HSE06 gives V2TiBaO8 in No. 164 a formation enthalpy of -2.87 eV/atom.

HSE06+D3(BJ) predicts that a 2D sheet of SnVS4 in No. 13 (2-layer-thick film) has a calculated band gap Eg of 1.27 eV.

optB88-vdW predicts that S substituting for Se (site 4 of 8) in WTiMo2Se8 in Cm (1 in 16) has a density of states within about 0.4 eV of the Fermi energy of 0.359 states/eV per atom.

LDA predicts that CuMgP in No. 129 (remark: doubtful: it includes the strain energy of another functional's geometry) has a formation enthalpy of -0.44 eV/atom.

r2SCAN predicts that a neutral Zr monovacancy (V_{Zr}) in SnZrRa2O6 in No. 225 (40-atom host supercell) has an average outward movement of the atoms coordinating the defect site of 0.119 Å and a largest host-atom relaxation distance of 0.141 Å.

PBEsol gives NbTi2CN2 in No. 107 a K0 of 298 GPa.

PBEsol gives a (010)-oriented film of Ni5Mg (approximately 11 Å thick, with Au on the outermost Ni sites) a work function Φ of 5.24 eV.

r2SCAN predicts that NbTa4C4(001) surface in No. 87 (slab thickness = 6.7 Å) has a ⟨dNN⟩ of 2.135 Å, a vertical distance between the film's topmost and bottommost nuclei of 4.677 Å and a shortest interatomic distance of 2.081 Å.

PBEsol predicts that a Co substitutional on Ir (Co_{Ir}) in PdIrGe in No. 129 (1/8 substitution) has a substitution energy E_sub of -0.28 eV.

r2SCAN+rVV10 predicts that a 2D sheet of ZnSnSSe in No. 156 (1 ML) (remark: doubtful) has an IP of 5.82 eV.

vdW-DF-C09 predicts that InAuPd4(100) surface in No. 12 (slab thickness = 12.6 Å) has a work function Φ of 4.65 eV.

r2SCAN+rVV10 predicts that a 2D sheet of Mo3S3SeTe2 in No. 8 (2-layer-thick film) has a calculated direct band gap of 0.716 eV.

rVV10 predicts that a 2D sheet of Sb2SSe2 in No. 160 (1 ML) has a cleaving energy of 0.42 J m⁻².

MACE-MPA-0 (machine-learned potential) gives a Ge substitutional on Cu (Ge_{Cu}) in CuPt7 in No. 225 (1/4 substitution) a substitution energy E_sub of -0.50 eV.

rev-vdW-DF2 gives a neutral Pt-on-Pd antisite (Pt_{Pd}) in AlPdPt in No. 62 (24-atom host supercell) a density of states within about 0.4 eV of the Fermi energy of 0.341 states/eV per atom.

LDA predicts that Co5NiSe8 in I-4m2 has a density of states within about 0.4 eV of the Fermi energy of 0.665 states/eV per atom.

r2SCAN predicts that a Bi substitutional on Se (Bi_{Se}) in AgLaSeTe in No. 166 (1/8 substitution) has a unit-cell parameter a of 4.837 Å, a length of lattice vector c of 35.90 Å, a mean dopant–neighbour distance over the 4 closest atoms of 3.101 Å and a per-atom volume change ΔV/V0 of 1.841 %.

PBEsol+DMFT gives a Hf substitutional on La (Hf_{La}) (site 1 of 2) in MnLa4OSe6 in No. 186 (1/8 substitution) a largest local d moment surviving at long times in the paramagnet of 4.783 μB and a max. d-shell μ_inst of 4.807 μB.

PBEsol predicts that the (11-20) surface of In5NAs3Sb in R3m (4.2 Å film) has an IP of 5.25 eV.

r2SCAN+SOC predicts that ordered LaGa0.8Al0.2(101) surface in No. 123 (slab thickness = 3.6 Å) (remark: doubtful) has a density of states within about 0.2 eV of the Fermi energy of 1.315 states/eV per atom.

HSE06 predicts that MoW5V6(001) surface in No. 71 (slab thickness = 6.4 Å) has a density of states within about 0.2 eV of the Fermi energy of 0.809 states/eV per atom.

DD-RSH-CAM predicts that a neutral Sc-on-Lu antisite (Sc_{Lu}) in Sc2LuYO6 in No. 146 (40-atom host supercell) has a calculated maximum bandgap in the neighbourhood of the Fermi energy of 7.665 eV and a calculated HOMO-LUMO gap of 7.665 eV.

vdW-DF-cx predicts that AlGa2P3(010) surface in No. 9 (slab thickness = 5.8 Å) has a conduction band minimum below the vacuum level of 5.04 eV.

Experiment gives Pd5La (P6/mmm) a volume of 17.97 Å³/atom (diffraction). MACE-MPA-0 (machine-learned potential) gives Pd5La in No. 65 a V/N of 19.1 Å^3/atom.

HSE06 gives YAsSe(010) surface in No. 62 (slab thickness = 9.6 Å) (remark: doubtful) a work function Φ of 4.85 eV.

rev-vdW-DF2 gives an Al substitutional on Pt (Al_{Pt}) in PtTiTe4 in No. 164 (1/4 substitution) a density of states within about 0.4 eV of the Fermi energy of 0.490 states/eV per atom.

r2SCAN gives a Bi substitutional on Sr (Bi_{Sr}) in orthorhombic SnSrO3 in No. 62 (1/8 substitution) a unit-cell parameter a of 5.784 Å, a lattice parameter b of 8.115 Å, a length of lattice vector c of 5.738 Å, a mean dopant–neighbour distance over the 8 closest atoms of 2.574 Å and a per-atom volume change ΔV/V0 of 1.576 %.

r2SCAN+SOC gives the (11-20) surface of BaGa5 in P6/mmm (9.1 Å film) a work function Φ of 3.24 eV.

r2SCAN gives a Ge substitutional on Sn (Ge_{Sn}) in SnIn3 in No. 123 (1/8 substitution) a density of states within about 0.4 eV of the Fermi energy of 0.459 states/eV per atom.

r2SCAN+D3(BJ) predicts that a neutral Ta vacancy (site 1 of 4) in Ta4MoSe10 in Cm (45-atom cell, from the pure elements) has a formation enthalpy of 4.62 eV.

r2SCAN+SOC predicts that In substituting for Sb in Y5Sb3 in P63/mcm (1 in 12) has a density of states within about 0.4 eV of the Fermi energy of 0.722 states/eV per atom.

r2SCAN predicts that ordered Ba0.25Ca0.75ZnSn in No. 12 (remark: doubtful: it includes the strain energy of another functional's geometry) has a formation enthalpy of -0.55 eV/atom.